Computed values

## ordered In0.5Ga0.5N (P4/mmm)
MACE-MPA-0 (machine-learned potential) results
C44: 130.9 GPa

## SnPbSi6 (R3m), on the lattice of SnGeSi6
DFT-PBE results
C44: 34.80 GPa
Hill-averaged Poisson ratio: 0.295
longitudinal sound speed in the polycrystalline material: 5.473 km/s
polycrystalline shear wave velocity: 2.953 km/s
Debye temperature derived from elastic moduli: 347.4 K

## TiSiO4 (P-421m), on the lattice of GeSiO4
MACE-MPA-0 (machine-learned potential) results
C44: 170.0 GPa

## ThPt3 intermetallic (Pm-3m)
DFT-PBEsol results
C44: 52.95 GPa
Hill-averaged Poisson ratio: 0.375
longitudinal sound speed in the polycrystalline material: 3.851 km/s
polycrystalline shear wave velocity: 1.724 km/s
Debye temperature derived from elastic moduli: 219.8 K

## V2ScN2I (P-6m2)
PET-MAD-S 1.6 (machine-learned potential) results
C44: 48.28 GPa
Hill-averaged Poisson ratio: 0.284
longitudinal sound speed in the polycrystalline material: 6.266 km/s
polycrystalline shear wave velocity: 3.441 km/s
Debye temperature derived from elastic moduli: 473.1 K

## ordered KCl0.8I0.2 (R-3m)
PET-OMat-S (machine-learned potential) results
C44: 11.08 GPa
Hill-averaged Poisson ratio: 0.257
longitudinal sound speed in the polycrystalline material: 3.412 km/s
polycrystalline shear wave velocity: 1.950 km/s
Debye temperature derived from elastic moduli: 197.2 K

## NbN (niobium nitride) (I41md)
MACE-MPA-0 (machine-learned potential) results
C44: 157.8 GPa
Hill-averaged Poisson ratio: 0.302
longitudinal sound speed in the polycrystalline material: 8.408 km/s
polycrystalline shear wave velocity: 4.478 km/s
Debye temperature derived from elastic moduli: 669.7 K
lab value: NbN (hexagonal epsilon-NbN, P63/mmc): Poisson's ratio 0.272 (ceramic, 300 K, ultrasonic interferometry), longitudinal speed of sound 8.77 km/s (ceramic, 300 K, ultrasonic interferometry), transverse speed of sound 4.91 km/s (ceramic, 300 K, ultrasonic interferometry), Debye temperature 738 K (ceramic, 300 K, from elastic constants, ultrasonic interferometry)

## ordered Ga0.2Sc0.6Al0.2N (R3m)
MACE-MPA-0 (machine-learned potential) results
C44: 109.9 GPa
Hill-averaged Poisson ratio: 0.258
longitudinal sound speed in the polycrystalline material: 8.886 km/s
polycrystalline shear wave velocity: 5.078 km/s
Debye temperature derived from elastic moduli: 766.8 K

## rocksalt titanium nitride
WC results
C44: 169.2 GPa
Hill-averaged Poisson ratio: 0.226
longitudinal sound speed in the polycrystalline material: 10.11 km/s
polycrystalline shear wave velocity: 6.020 km/s
Debye temperature derived from elastic moduli: 939.9 K
lab value: C44 163 GPa (cubic), Poisson's ratio 0.22, longitudinal speed of sound 9.4 km/s (Brillouin scattering), transverse speed of sound 5.72 km/s (Brillouin scattering), Debye temperature 650 K

## Y5Si3Ge (P63/mcm)
PET-MAD-S 1.6 (machine-learned potential) results
C44: 41.97 GPa
Hill-averaged Poisson ratio: 0.227
longitudinal sound speed in the polycrystalline material: 5.050 km/s
polycrystalline shear wave velocity: 3.001 km/s
Debye temperature derived from elastic moduli: 344.2 K

## barium lead tin oxide (Ba2PbSnO6) (P4/mmm)
MACE-MPA-0 (machine-learned potential) results
C44: 59.01 GPa

## wurtzite GaSb (P63mc)
DFT (LDA) results
C44: 25.46 GPa
Hill-averaged Poisson ratio: 0.248
HV (empirical estimate): 4.867 GPa
longitudinal sound speed in the polycrystalline material: 4.119 km/s
polycrystalline shear wave velocity: 2.383 km/s
Debye temperature derived from elastic moduli: 259.3 K
lab value: GaSb (F-43m): Knoop hardness 450 kgf/mm² (300 K), longitudinal speed of sound 4.3 km/s, transverse speed of sound 2.52 km/s; GaSb (sphalerite, F-43m): Poisson's ratio 0.3, Debye temperature 267 K (298 K)

## MnPt5Ni6 intermetallic (P4/mmm)
PET-OMat-S (machine-learned potential) results
C44: 106.6 GPa
Hill-averaged Poisson ratio: 0.322
longitudinal sound speed in the polycrystalline material: 4.566 km/s
polycrystalline shear wave velocity: 2.338 km/s
Debye temperature derived from elastic moduli: 330.6 K

## CdCl2-type nickel chloride (R-3m)
rVV10 results
C44: 6.60 GPa
largest on-site spin moment: 1.483 μB
Hill-averaged Poisson ratio: 0.285
lab value: ordered moment 2.11 μB (CdCl2 type, for Ni)

## Zn6Te5S (P31m)
MACE-MPA-0 (machine-learned potential) results
C44: 18.13 GPa
Hill-averaged Poisson ratio: 0.304
longitudinal sound speed in the polycrystalline material: 3.804 km/s
polycrystalline shear wave velocity: 2.020 km/s
Debye temperature derived from elastic moduli: 221.2 K

## copper gallium scandium oxide (Cu2GaScO4) (P-3m1)
MACE-MPA-0 (machine-learned potential) results
C44: 25.56 GPa